Formula  Space group  Case  Method  Remark  Atomic volume [Å3/atom]  experiment
CaLi$_{2}$SiTe$_{4}$  I-42m, No. 121  -  DFT-PBEsol  -  27.9  -
Bi$_{2}$SeTe$_{2}$  R3m, No. 160  -  rev-vdW-DF2  -  32.7  -
Ruddlesden-Popper Ba2SnO4  I4/mmm  +2% uniaxial strain along [110]  SCAN  -  16.6  unstrained Ba2SnO4 (I4/mmm): volume = 16.17 Å³/atom (diffraction)
Al6PSb5  Pmmm  at 6 GPa  PET-OMat-S (machine-learned potential)  -  19.7  -
NbRu$_{3}$O$_{8}$  C2/m, No. 12  -  AM05  -  10.8  -
CuCN  P6mm, No. 183  -  SCAN+rVV10  -  14.5  -
Mg$_{2}$SiSe$_{4}$  P-3m1, No. 164  -  AM05  -  23.3  -
Cr$_{5}$Rh  P4/mmm, No. 123  -  DFT-r2SCAN  doubtful  13.2  -
Sr$_{2}$FeNbO$_{6}$  C2/m, No. 12  +1.2% uniaxial strain along [010]  HISS  not the ground state  12.4  -
Mn$_{2}$Pd$_{3}$Ni$_{3}$  Pmmm, No. 47  -  DFT-r2SCAN  -  13.1  -
2H-CuAlO$_{2}$  -  -  DFT-HSE06  -  10.0  volume = 9.99 Å³/atom (diffraction)
CF$_{4}$ phase II  -  at 0.5 GPa  HSE06+D3  -  12.6  CF4 (C2/c) at ambient pressure: volume = 13.28 Å³/atom (diffraction)
Cd6S5Se  R3m  at 0.5 GPa  PET-MAD-S 1.6 (machine-learned potential)  -  25.7  -
BaTa$_{7}$O$_{9}$  P4/mmm, No. 123  -  DFT-PBEsol  -  12.6  -
BaCuTeO6  P312  -  DFT-r2SCAN  -  14.7  -
Pb2Zn2STe3  R3m  -  DFT-r2SCAN  -  33.6  -
Ag8Pb  I4/mmm  -  PET-OMat-S (machine-learned potential)  -  19.1  -
cubic antiperovskite Ba$_{3}$SnO  -  -  LC-ωPBE  -  32.3  volume = 32.34 Å³/atom (diffraction)
BaSnO$_{3}$  R-3, No. 148  at 20 GPa  DFT-HSE06  -  13.7  BaSnO3 (Pm-3m) at ambient pressure: volume = 13.87 Å³/atom (diffraction)
GeBr4  I-42m  at 4.5 GPa  r2SCAN+D3(BJ)-ATM  -  26.8  GeBr4 (P21/c) at ambient pressure: volume = 34.68 Å³/atom (93 K, diffraction)
InB$_{3}$As$_{4}$  Cm, No. 8  -  DFT-r2SCAN  -  22.6  -
ordered FrBr$_{0.2}$Cl$_{0.2}$I$_{0.6}$  P1, No. 1  P1 order with 40% unlike pairs  DFT-PBEsol  -  53.4  -
trigonal BaSi$_{2}$  P-3m1, No. 164  +1.5% biaxial strain in the (11-20) plane  DFT-PBEsol  -  25.0  unstrained BaSi2 (P-3m1): volume = 25.20 Å³/atom (diffraction)
RaAgSF  P4/nmm, No. 129  +3% uniaxial strain along [001]  DFT-HSE06  -  22.7  -
V$_{3}$Ag$_{2}$  I4/mmm, No. 139  -  DFT-HSE06  -  15.0  -
Ba$_{4}$PtP  P2/m, No. 10  -  DFT-PBEsol  -  45.5  -
Ru2Ni3Al3Si2  Amm2  +1% biaxial strain in the (001) plane  PET-MAD-S 1.6 (machine-learned potential)  -  12.2  -
BaYPdNiO$_{5}$  P4mm, No. 99  at 2.5 GPa  DFT-r2SCAN  -  12.6  -
HfV$_{2}$C$_{2}$  Immm, No. 71  -  r2SCAN-L  -  12.1  -
tetragonal Heusler Rh$_{2}$CoSb  -  -  DFT-HSE06  -  14.7  -
CaPdSn$_{2}$  Cmcm, No. 63  at 4 GPa  DFT-r2SCAN  -  22.1  -
Li$_{2}$MgBr$_{4}$  Cmmm, No. 65  +1.6% uniaxial strain along [010]  DFT-HSE06  -  24.0  -